Computed values

compound, space group, system, theory, remark, result, lab value
Fe1 Mn1 Pd1 Si1, #216, -, DFT (PBEsol), -, density of states within about 0.2 eV of the Fermi energy 0.415 states/eV per atom; Fermi-surface average of v_F 4.203 10⁵ m/s; spin polarization ratio near the Fermi energy 56.90 %; polycrystalline shear modulus in the Voigt-Reuss-Hill approximation 70.68 GPa; VRH Young's modulus 190.8 GPa; elastic stiffness c11 269.1 GPa, -
rucklidgeite (PbBi2Te4), -, -, optB86b-vdW, -, electron effective mass m* 0.12 mₑ, -
rutile HfO2, -, -, DFT (PBEsol), -, calculated energy band gap 3.89 eV, "HfO2 (monoclinic, P21/c): band gap 6.0 eV (approximate)"
anhydrite (CaSO4), -, -, PET-OMAD-S (machine-learned potential), -, atomic volume 12.6 A^3/atom, volume 12.72 Å³/atom (diffraction)
GeSb2Se2Te2, R-3m, "(10-11) surface, 10.6 Å film", DFT-LDA, -, valence band maximum below the vacuum level 4.69 eV, -
Al1 Ga1 In1 Sb3(11-20), #156, film thickness 4.5 Å, DFT (PBE), -, calculated energy band gap 1.15 eV, -
La1 Na1 O6 Zr2, #44, -, r2SCAN meta-GGA, -, ΔH_f -3.51 eV/atom, -
Mg1 Te3 Zn2(11-20), #156, film thickness 6.5 Å, r2SCAN meta-GGA, -, average nearest-neighbor distance 2.626 Å; film thickness (nucleus to nucleus) 4.923 Å; minimum nearest-neighbour distance 2.579 Å, -
galena (PbS), -, "(001) surface, film thickness 12.0 Å", AM05, -, electron affinity χ 3.15 eV, PbS (Fm-3m): electron affinity 4.6 eV (300 K)
Hf1 Si2 Ti1, #26, -, DFT (PBEsol), -, density of states within about 0.2 eV of the Fermi energy 0.274 states/eV per atom, -
CoPt2Ni, Pmmm, "(110) surface, 4.3 Å film", DFT (PBEsol), -, total magnetic moment per atom 0.86 μ_B/atom, -
WMoO6, Pm, "sheet, 1 layer", DFT (PBE), -, calculated lowest direct bandgap 2.126 eV, -
Hf1 O4 Si1, #109, -, SevenNet-l3i5 (machine-learned potential), doubtful: the cell and its end members may not have kept one structure, mixing enthalpy with respect to P42/mnm SiO2 and P42/mnm HfO2 155.0 meV atom⁻¹, -
Fe3 Ni2, #12, -, DFT (PBEsol), -, density of states within about 0.2 eV of the Fermi energy 1.115 states/eV per atom; maximum site-projected spin moment 2.497 μ_B, "Fe0.6Ni0.4 (alloy, Fm-3m): ordered moment 2.44 μB (polycrystal, for Fe, 298 K, disordered, neutron scattering)"
TaSi2, P3212, "Al substituting for Si, 1 in 18", DFT (PBE), doubtful: it includes the strain energy of another functional's geometry, ΔE_sub 0.15 eV, -
Cr1 Mo7 N8, #8, "F incorporated on the N sublattice (site 5 of 6), substitution level 1/16", r2SCAN meta-GGA, -, density of states within about 0.4 eV of the Fermi energy 0.361 states/eV per atom; spin polarization ratio near the Fermi energy 0.67 %; total magnetization of the cell 2.05 μ_B; maximum site-projected spin moment 1.929 μ_B, -